DFT results

| crystal | space group | system | method | volume per atom [Å³/atom] | expt. |
|---|---|---|---|---|---|
| PdAuPb<sub>4</sub> | I422 | +1.2% (001) biaxial strain | r²SCAN | 25.2 | - |
| L10 FePd | - | - | WC | 13.3 | - |
| Si<sub>3</sub>C<sub>2</sub>Ge | I-4m2 | - | GGA-PBE | 13.4 | - |
| SiSn | P2/c | - | GFN1-xTB (tight binding) | 19.0 | - |
| ZrTiS<sub>4</sub> | P4/nbm | - | GGA-PBE | 19.8 | - |
| NbOCl<sub>3</sub> | P-42<sub>1</sub>m | +2.4% uniaxial strain parallel to [100] | r2SCAN+D3(BJ) | 23.1 | unstrained NbOCl3 (P-421m): volume = 23.43 Å³/atom (diffraction) |
| Al<sub>2</sub>AsP | P3m1 | - | PET-MAD-S 1.6 (machine-learned potential) | 21.7 | - |
| SnSiGe<sub>2</sub> | Cm | +2% uniaxial strain parallel to [100] | PET-OMat-S+D3(BJ) (machine-learned potential) | 25.1 | - |